Computed values

With DD-r2SCANH, we obtain for ordered Cd0.25Zn0.75Se in I-42m a theoretical energy gap of 2.4 eV. Measurements on Cd0.25Zn0.75Se (alloy, F-43m) find a band gap of 2.46 eV (film, 15 K, photoluminescence).

Calculations on ordered In0.2Sc0.8N in R-3m with GGA-PBEsol yield a CBM effective mass of 0.36 m₀.

With PET-MAD-S 1.6 (machine-learned potential), we obtain for Li2Ge2Se3 in C2/m a cell volume per atom of 23 Å³/atom.

Calculations on the zirconium molybdenum silicide ZrMoSi in I4/mmm with r²SCAN yield a N(E) within ~0.2 eV of EF of 0.489 states/eV per atom, a Voigt–Reuss–Hill shear modulus of 49.11 GPa, a Hill-averaged Young's modulus of 134.7 GPa, a C11 of 193.3 GPa, a C12 of 187.5 GPa and a C13 of 121.4 GPa.

With PET-MAD-S 1.6 (machine-learned potential), we obtain for In5GaP4Sb2 in Pmm2 a cell volume per atom of 28 Å³/atom.

With HSE06+D3, we obtain for TaNbI6Br2 in C2 (-1.5% uniaxial strain along [010]) a cell volume per atom of 36 Å³/atom.

Calculations on the cerium platinum silicide CePtSi in P63/mmc with r²SCAN yield a bulk modulus B0 of 122 GPa.

With r²SCAN, we obtain for Y2Pt10Zn3Ga in Amm2 a calculated density of 15.69 g/cc, an avg. NN distance rNN of 2.680 Å, a unit-cell parameter a of 5.801 Å, a lattice parameter b of 5.802 Å, a cell parameter along the c axis of 15.06 Å and a Zn-site bond length averaged over the 12 nearest neighbours of 2.724 Å.